DFT results

NbPt2Ru4Ta [I4/mmm] by DFT (PBEsol) (remark: without LO-TO splitting) -> highest Γ-point phonon frequency 246 cm-1
HgMgS4Zn2 [R3m], -1.2% biaxial strain in the (0001) plane by PET-MAD-S 1.6+D3(BJ) (machine-learned potential) (remark: without LO-TO splitting) -> highest Γ-point phonon frequency 397 cm-1
Al5As2BiP2 [R3m] by DFT (PBEsol) (remark: without LO-TO splitting) -> highest Γ-point phonon frequency 427 cm-1
hexagonal diamond silicon [P6_3/mmc], -2% biaxial strain in the (11-20) plane by r2SCAN meta-GGA (remark: without LO-TO splitting) -> highest Γ-point phonon frequency 533 cm-1; vs expt.: unstrained Si (4-layer polytype, P63/mmc): highest zone-centre phonon 516 cm⁻¹ (powder, Raman at room temperature)
AlBN2 [Pmc2_1] by DFT (PBEsol) (remark: without LO-TO splitting) -> highest Γ-point phonon frequency 1007 cm-1
Ca3Mn2O5 [Immm] by DFT (PBEsol) (remark: without LO-TO splitting) -> highest Γ-point phonon frequency 623 cm-1
As4MgNa2Rb2Zn3 [Fmm2] by HSE06 hybrid DFT (remark: without LO-TO splitting) -> highest Γ-point phonon frequency 302 cm-1
BrF2K [R-3m] by r2SCAN meta-GGA (remark: without LO-TO splitting) -> highest Γ-point phonon frequency 458 cm-1
BaClF [P4/nmm], on the lattice of EuFCl by DFT (PBEsol) (remark: without LO-TO splitting) -> highest Γ-point phonon frequency 355 cm-1
BiCl6InK2 [R3], +1.12% shear strain between [11-20] and [0001] by r2SCAN meta-GGA (remark: without LO-TO splitting) -> highest Γ-point phonon frequency 242 cm-1
AgNTi2Zr [P4/mmm], +1% uniaxial strain along [110] by PET-OMAD-S (machine-learned potential) (remark: without LO-TO splitting) -> highest Γ-point phonon frequency 628 cm-1
GeMoSi [P3_212] by r2SCAN meta-GGA (remark: without LO-TO splitting) -> highest Γ-point phonon frequency 356 cm-1
Pd7Ti [Fm-3m] by GFN1-xTB (tight binding) (remark: without LO-TO splitting) -> highest Γ-point phonon frequency 211 cm-1
AuNiSbSn [P3m1] by DFT (PBEsol) (remark: without LO-TO splitting) -> highest Γ-point phonon frequency 216 cm-1
CuPt [Pm-3m] by EAM (force field) (remark: without LO-TO splitting) -> highest Γ-point phonon frequency 212 cm-1
SiV [Pnma], on the lattice of TiSi by HSE06 hybrid DFT (remark: without LO-TO splitting) -> highest Γ-point phonon frequency 400 cm-1